Computed values

tetragonal In2MgPo4 in I-42m, (101) slab, 5.7 Å film by HISS -> ionization energy 5.82 eV
tetragonal Cr3NAs in I4/mcm by HSE12 (remark: doubtful) -> volume 12.0 Å³ per atom; vs expt.: volume = 11.59 Å³/atom (diffraction)
tetragonal Ni5PdPt4 in P4/mmm, (101) slab, 10.6 Å film by vdW-DF2 (remark: doubtful: it includes the strain energy of another functional's geometry) -> surface energy 1.22 J/m²
tetragonal Cr4ZnCuS8 in I-4m2, v_Cr⁰ defect, 28-atom cell by PBEsol+DMFT -> largest lasting moment of a d shell in the paramagnet 3.052 μB, largest instantaneous moment of a d shell 3.290 μB
triclinic Ni13V2 in P-1, (001) slab, 12.3 Å film by HISS -> computed band gap 0.00 eV
rhombohedral ordered In0.2Ga0.8P in R3m, (11-20) slab, 3.9 Å film by r²SCAN -> ionization energy 5.77 eV
monoclinic In2Sc3Y3N8 in P2/m, P_N defect (next to 1 In, 2 Sc and 3 Y), 1 in 16 by HSEsol -> computed widest gap near the Fermi level 1.170 eV, computed gap between filled and empty levels 1.170 eV
monoclinic Sn4Ag2Ni3Pd3 in P2/m, v_Ag⁰ defect (site 2 of 2), 24-atom cell by r²SCAN+rVV10 -> density of states within about 0.4 eV of the Fermi level 0.399 states/eV per atom
trigonal IrMnLiO6 in P312, (11-20) slab, 10.0 Å film by r²SCAN+rVV10 -> magnetic moment 0.44 μB per atom
Na3As-type trisodium phosphide by GW (G0W0 from PBE) -> computed band gap 1.00 eV
monoclinic ordered Cd0.375Zn0.625Te in Cm, Sb_Te defect (site 6 of 8), 1 in 24 by r²SCAN (remark: doubtful: the moment doesn't fit the electron count, so bands are partly filled on this k-mesh) -> net spin moment of the cell 0.556 μB, largest spin moment on one atom 0.110 μB
orthorhombic ordered Hf0.5Ti0.5S2 in Imma by SG4 -> bulk modulus 48 GPa
ScZr3Cu4 in P4/mmm, (110) surface, 11.3 Å film by r²SCAN -> surface energy 1.61 J/m²
hexagonal Al3Cu2NiY3 in P-62m by optPBE-vdW -> density of states within about 0.4 eV of the Fermi level 0.746 states/eV per atom
Y2PdAuAl4 in Amm2, neutral Y-on-Al antisite (5-fold site), 32-atom cell by r²SCAN -> mean outward shift of the defect site's first shell of neighbours 0.104 Å, largest shift of a host atom 0.191 Å
Pd2Ag7 in P-31m, Mg substituting for Ag (next to 10 Ag and 2 Pd), 1 in 21 by r²SCAN -> lattice constant a 4.992 Å, lattice constant c 6.939 Å, mean distance from the doped site to its 12 nearest neighbours 2.866 Å, change in volume per atom 0.052 %
Mg2Nb2O7 in C2/m, (010) surface, 13.1 Å film by vdW-DF-C09 -> ionization energy 6.93 eV
Mg3BN3 in P4/mmm, Pb substituting for B, 1 in 8 by SOGGA -> substitution energy 6.54 eV
cubic Cu4AuHf in F-43m, v_Au⁰ defect, 24-atom cell by r²SCAN-L -> density of states within about 0.4 eV of the Fermi level 0.455 states/eV per atom
trigonal ordered Mg0.25Cd0.75S0.25Te0.75 in P3m1, (11-20) slab, 4.5 Å film by HSE06 -> electron affinity 2.94 eV
monoclinic AgBO2 (silver metaborate) in C2/c by r²SCAN -> computed band gap 2.00 eV
tetragonal Cu2PtCo in P4mm, (110) slab, 3.8 Å film by r²SCAN -> computed band gap 0.00 eV
Zr3PdAu2Zn3 in P-62m, (10-10) surface, 6.4 Å film by r²SCAN (remark: doubtful: it includes the strain energy of another functional's geometry) -> surface energy 1.88 J/m²
tetragonal SnZn3Au4Ca2 in P-4m2, Ca_Zn⁰ defect (5-fold site), 30-atom cell, from the pure elements by r²SCAN+SOC (remark: doubtful: it includes the strain energy of another functional's geometry) -> formation energy 0.56 eV
chalcopyrite CuBS2, Co_Cu defect, 1 in 8 by PBEsol+DMFT -> largest lasting moment of a d shell in the paramagnet 1.846 μB, largest instantaneous moment of a d shell 1.946 μB
omega-phase titanium, Sn_Ti defect (14-fold site), 1 in 36 by r²SCAN+SOC (remark: doubtful: it includes the strain energy of another functional's geometry) -> substitution energy -0.94 eV
MgSc2Ir, (110) film, about 9 Å thick (on the ordered crystal's own axes) by optB86b-vdW -> work function 3.72 eV
monoclinic ordered Sc2PSe0.5S0.5 in C2/c by r²SCAN -> mean distance from Se to its 6 nearest neighbours 2.760 Å, mean distance from S to its 6 nearest neighbours 2.685 Å
triclinic ordered InP0.75Sb0.25 in P1, Pb_In defect (site 1 of 8), 1 in 16 by MS1 (remark: doubtful: it includes the strain energy of another functional's geometry) -> substitution energy 1.28 eV
HfNb4WC4 in P-1, neutral C vacancy (next to 1 Hf, 3 Nb and 2 W), 30-atom cell, from the pure elements by HSE06 (remark: doubtful: it includes the strain energy of another functional's geometry) -> formation energy 1.15 eV
monoclinic Ge5Te6 in C2/m, (110) slab, 5.8 Å film by PBEsol (remark: doubtful: the cells may differ in a second way, such as a distortion that only some of them made, so their differences needn't come from the stated change) -> density of states within about 0.2 eV of the Fermi level 0.498 states/eV per atom
tetragonal NiNbSi2 in P4/nmm by MACE-MPA-0 (machine-learned potential) -> elastic constant C44 122.6 GPa, Poisson's ratio (Hill average) 0.258, longitudinal speed of sound in a polycrystal 7.107 km/s, transverse speed of sound in a polycrystal 4.061 km/s, elastic Debye temperature 557.0 K